DFT results

alpha-VSr2O4 / r²SCAN+U / average volume per atom: 13.3 Å³/atom [experiment: volume 13.22 Å³/atom (diffraction)]
Al4GeO8 (No. 12) / r²SCAN / average volume per atom: 9.9 Å³/atom
NbTiC2 (No. 123) / r²SCAN / average volume per atom: 10.7 Å³/atom
CuCa2Si (No. 160) / r²SCAN+rVV10 / average volume per atom: 26.9 Å³/atom
wolframite-type zinc tungstate / r²SCAN / average volume per atom: 11.0 Å³/atom [experiment: volume 11.03 Å³/atom (diffraction)]
CdSn0.75Ge0.25As2 (I-42d), random alloy / r²SCAN+rVV10 / average volume per atom: 27.2 Å³/atom
Cu0.75Ag2.25PSe4 (Pmn21), random alloy / r²SCAN / average volume per atom: 23.4 Å³/atom
Ba6RhO2 (C2/m) / r²SCAN+rVV10 / average volume per atom: 43.0 Å³/atom
LaTixCr1−xO3 (x = 0.75) (No. 62), random substitutional alloy / r²SCAN+U / average volume per atom: 12.4 Å³/atom
TaxY1−xB2 (x = 0.5) (No. 191), random substitutional alloy / r²SCAN / average volume per atom: 10.3 Å³/atom
Sr3WO6 (tristrontium tungstate) (No. 14) / r²SCAN / average volume per atom: 14.8 Å³/atom
CeSe2Cl2 (No. 12) / r²SCAN+rVV10 / average volume per atom: 28.2 Å³/atom
ScxIn1−xN (x = 0.631) (No. 225), random substitutional alloy / r²SCAN / average volume per atom: 11.8 Å³/atom
NixMg1−xWO4 (x = 0.25) (No. 13), random substitutional alloy / r²SCAN+U / average volume per atom: 10.9 Å³/atom
CdTe1−xSx (x = 0.257) (No. 216), random substitutional alloy / r²SCAN+rVV10 / average volume per atom: 31.8 Å³/atom
Ni0.917Mg0.083Ta2O6 (P42/mnm), random alloy / r²SCAN+U / average volume per atom: 11.3 Å³/atom
NiCa2 (No. 12) / r²SCAN+rVV10 / average volume per atom: 28.6 Å³/atom
SrxCa1−xV3O7 (x = 0.625) (No. 62), random substitutional alloy / r²SCAN+U / average volume per atom: 13.4 Å³/atom
(ScxAl1−x)2Te3 (x = 0.9375) (No. 70), random substitutional alloy / r²SCAN+rVV10 / average volume per atom: 29.6 Å³/atom
VTa3O8 (No. 8) / r²SCAN / average volume per atom: 13.1 Å³/atom
NbIrSe4 (Pmn21) / r²SCAN+rVV10 / average volume per atom: 21.9 Å³/atom
Bi3SCl7 (P3m1) / r²SCAN+rVV10 / average volume per atom: 29.9 Å³/atom
AlPt3O8 (No. 166) / r²SCAN+rVV10 / average volume per atom: 11.4 Å³/atom
CuAl(Te1−xSex)2 (x = 0.375) (No. 122), random substitutional alloy / r²SCAN+rVV10 / average volume per atom: 24.8 Å³/atom